## AuYNa2I5Br (P1)
DFT (PBEsol) results
formation enthalpy: -1.3 eV atom⁻¹

## Cu2BaP4 (I4/mmm)
r2SCAN meta-GGA results
volume per atom: 19 Å³/atom

## Cu3Au-type Zn3Ti
DFT (PBEsol) results
volume per atom: 14 Å³/atom
expt.: volume = 15.20 Å³/atom (diffraction)

## Sr2TiPbO6 (Fm-3m)
rSCAN results
formation enthalpy: -2.7 eV atom⁻¹

## Al2Ca2Se5 (P-3m1), +1% biaxial strain in the (0001) plane
MACE-MPA-0+D3(BJ) (machine-learned potential) results
frequency of the lowest Γ-point optical mode (negative values denote imaginary frequencies): 33.15 cm-1

## ordered Y3Sn0.5Si0.5C (Fm-3m)
LAK results
formation enthalpy: -0.6 eV atom⁻¹

## WC-type MoP, +1.2% shear strain between [11-20] and [0001]
WC results
theoretical band-gap energy: 0.0 eV
expt.: unstrained MoP (P-6m2): band gap = 0 eV (a metal, no gap)

## YInGe2O7 (C2)
DFT (PBEsol) results
v_t (polycrystal): 2.832 km/s
θ_D^el: 399.2 K

## BaSr3Pt2I2 (Pm)
PET-MAD-S 1.6 (machine-learned potential) results
modulus of rigidity (Hill average): 14.52 GPa
VRH Young's modulus: 37.61 GPa
frequency of the highest optical mode at Γ in the computed cell: 144.2 cm-1
ΔH_mix relative to Sr2PtI (P21/m) and Ba2PtI (P21/m): 17.68 meV atom⁻¹
VRH Poisson's ratio: 0.296
longitudinal wave velocity of the polycrystalline aggregate: 2.780 km/s

## Al2GaN3 (I-4m2), at 3 GPa
DFT (PBEsol) results
remark: without LO-TO splitting
highest-frequency Γ mode without LO–TO splitting: 778 cm-1

## ScRbO2 (P63/mmc), -2% uniaxial strain along [1-100]
DFT (PBEsol) results
volume per atom: 14 Å³/atom
expt.: unstrained ScRbO2 (P63/mmc): volume = 14.63 Å³/atom (diffraction)

## SnGe2O6 (P-31m)
r2SCAN meta-GGA results
remark: without LO-TO splitting
highest-frequency Γ mode without LO–TO splitting: 753 cm-1

## MoHfGe (Pnma), +3% biaxial strain in the (100) plane
r2SCAN meta-GGA results
unit-cell edge length a: 6.815 Å
b-axis length: 3.636 Å
unit-cell parameter c: 8.565 Å
ρ: 10.86 g/cm^3
⟨d_NN⟩: 2.659 Å
shortest Mo–neighbor distance in the first coordination shell: 2.607 Å

## IrFeRbAs2 (I-4m2)
DFT (PBEsol) results
remark: doubtful
volume per atom: 21 Å³/atom

## ordered Sr0.5Ca0.5RuGe (P4mm)
r2SCAN meta-GGA results
remark: doubtful
electron-phonon resistivity at 300 K: 63 μΩ-cm

## CaMnCr4Se8 (F-43m)
DFT (PBEsol) results
CBM effective mass: 0.30 m₀

## HfIrGa (F-43m), on the lattice of HfIrSn
HSE06 hybrid DFT results
theoretical band-gap energy: 0.0 eV

## B5NAs4 (Imm2)
TM results
remark: doubtful: it includes the strain energy of another functional's geometry
formation enthalpy: 0.0 eV atom⁻¹

## ordered W0.625Mo0.375 (Im-3m)
DFT (PBEsol) results
volume per atom: 16 Å³/atom

## wurtzite SiC
SCAN results
volume per atom: 10 Å³/atom
expt.: volume = 10.34 Å³/atom (diffraction)

## SnScBa2O6 (Fm-3m)
DFT (PBEsol) results
bulk modulus: 139 GPa

## Mg3Au2Zn (P4/mmm)
DFT (PBEsol) results
volume per atom: 17 Å³/atom

## Cs2TiSe3 (Cmcm)
r2SCAN meta-GGA results
frequency of the lowest Γ-point optical mode (negative values denote imaginary frequencies): 30.91 cm-1

## SnScIO6 (P312)
DFT-LDA results
theoretical band-gap energy: 1.3 eV

## AuNaI2 (P63/mmc)
optB86b-vdW results
theoretical E_g (direct): 2.335 eV

## FeLiO3 (R-3)
BEEF-vdW results
theoretical band-gap energy: 0.9 eV

## HgSe (Pnma), -0.75% biaxial strain in the (100) plane
DFT-LDA results
strain-induced change in total energy: 0.716 meV atom⁻¹
average in-plane stress (tensile positive): -0.634 GPa

## SnC5Si2 (I-4)
DFT (PBEsol) results
CBM effective mass: 0.66 m₀

## SrSbAs (P3m1)
r2SCAN meta-GGA results
remark: doubtful
mean Fermi velocity ⟨v_F⟩: 6.490 10⁵ m/s
c-axis unscreened plasma energy: 0.964 eV
c-axis resistivity–mean free path product: 293.5 10⁻¹⁶ Ω m²

## La3N2S (P-3m1)
WC results
mean density of states in a window of roughly ±0.2 eV centred on E_F: 0.248 states/eV per atom

## Al4ZnRu3 (Pmmm)
r2SCAN meta-GGA results
electron-phonon resistivity at 300 K: 11 μΩ-cm

## RbKNaBi (F-43m)
DFT (PBEsol) results
ρ: 4.162 g/cm^3
⟨d_NN⟩: 3.588 Å
unit-cell edge length a: 8.287 Å
Bi-site bond length averaged over the 8 nearest neighbours: 3.588 Å